Crystal  Symmetry  System  Functional  Remark  Result  lab value
RuIrGeTi  P4mm  -  r2SCAN meta-GGA  -  heat of formation -0.52 eV atom⁻¹  -
rubidium platinum silicide Rb2PtSi2  P-3m1  -  r2SCAN meta-GGA  -  heat of formation -0.09 eV atom⁻¹  -
TiTaVC2  R3m  -  r2SCAN meta-GGA  -  product of resistivity and electron mean free path along the c direction 21.43 10⁻¹⁶ Ω m²  -
hafnium scandium nitride HfSc3N4  Pm-3m  -  DFT (PBEsol)  doubtful  DOS near EF (about ±0.4 eV) 0.143 states/eV per atom  -
rubidium oxide RbO  P6_3/mmc  -  DFT (PBEsol)  -  electron band mass 1.26 m₀  -
NaHF2  R-3m  -  r²SCAN+D3(BJ)  doubtful: it includes the strain energy of another functional's geometry  heat of formation -2.40 eV atom⁻¹  formation enthalpy = -920.27 kJ/mol, or -2.3845 eV/atom (298 K)
Hf-Ag-In compound HfAg2In  Fm-3m  -  MS2  doubtful: it includes the strain energy of another functional's geometry  heat of formation -0.12 eV atom⁻¹  -
2H-SiC  -  +4.5% biaxial strain in the (10-10) plane, other dimensions held  PET-OMAD-S (machine-learned potential)  -  E_strained − E_unstrained 66.54 meV/atom; mean biaxial stress (tension positive) 20.80 GPa  -
Pt-Rh compound PtRh  P-3m1  -  DFT (PBE)  -  in-plane ρ0 × λ (⊥ c) 4.326 10⁻¹⁶ Ω m²; product of resistivity and electron mean free path along the c direction 5.615 10⁻¹⁶ Ω m²  -
L12 TiRh3  -  -  DFT-LDA  -  V/N 13.5 Å3/atom  volume = 13.96 Å³/atom (diffraction)
hexagonal MoP  -  -  r2SCAN meta-GGA  -  electron-phonon resistivity at 300 K 11.1 μΩ-cm  -
Nb-Mo compound NbMo  Cmme  -  DFT (PBEsol)  -  DOS near EF (about ±0.2 eV) 0.632 states/eV per atom; mean Fermi speed 6.354 10⁵ m/s; polycrystalline shear modulus in the Voigt-Reuss-Hill approximation 88.34 GPa; aggregate Young's modulus Y (VRH) 234.8 GPa; Poisson's ratio from the Hill-averaged bulk and shear moduli 0.329; longitudinal sound speed in the polycrystalline material 6.007 km s⁻¹  -
rutile GeO2  -  -  r2SCAN meta-GGA  -  theoretical min. direct gap 2.268 eV  band gap = 4.68 eV (rutile)
Ca3GeAs  Pm-3m  -  PET-OMat-S (machine-learned potential)  -  longitudinal sound speed in the polycrystalline material 4.722 km s⁻¹; transverse sound velocity vt of the polycrystalline aggregate 2.741 km s⁻¹; Debye temperature from elastic constants 281.2 K  -
potassium bismuth sulfide KBiS2  R-3m  -  GLLB-SC  -  theoretical min. direct gap 3.155 eV  KBiS2 (alloy, Fm-3m): band gap = 1.23 eV (diffuse reflectance)
ordered Cd0.5Zn0.5Se  P3m1  -  SCAN  -  theoretical min. direct gap 1.181 eV  Cd0.5Zn0.5Se (alloy, F-43m): band gap = 2.1 eV (experimental value quoted from Adachi's 2009 compilation)
Li  Im-3m  -  r2SCAN meta-GGA  -  electron-phonon resistivity at 300 K 9.9 μΩ-cm  resistivity = 8.55 μΩ cm (DC)
calcite-type ScBO3  -  -  HSE06 hybrid DFT  -  theoretical Eg 6.37 eV  -
berndtite (SnS2)  P-3m1  -2.25% uniaxial strain along [1-100], other dimensions held  PBEsol+D3  -  theoretical min. direct gap 1.527 eV  unstrained SnS2 (CdI2 type, P-3m1): smallest direct gap = 2.88 eV (single crystal, forbidden direct transitions, optical absorption)
niobium tungsten silicide NbWSi4  Cmmm  -  r2SCAN meta-GGA  -  bulk modulus B0 206 GPa  -
CaGeO3  R-3c  -  HSE06@PBE  -  theoretical min. direct gap 4.667 eV  -
gamma-MoC  P-6m2  at 5 GPa  DFT (PBEsol)  -  V/N 10.0 Å3/atom  -
CuAu-ordered GaP0.5As0.5  -  -2% biaxial strain in the (001) plane  DFT (PBEsol)  -  V/N 20.8 Å3/atom  -
beta-Sn  I4_1/amd  at 1.5 GPa  DFT (PBEsol)  -  a 5.779 Å; lattice constant c 3.139 Å; calculated density 7.524 g/cm3; mean nearest-neighbour (NN) spacing 2.994 Å; shortest Sn nearest-neighbour distance 2.994 Å; maximum first-shell Sn–neighbour separation r_max 3.139 Å  Sn (bct, I41/amd) at ambient pressure: a = 5.83, c = 3.18 Å (293 K); Sn (white tin (β, body-centred tetragonal), I41/amd) at ambient pressure: density = 7.3 g/cm³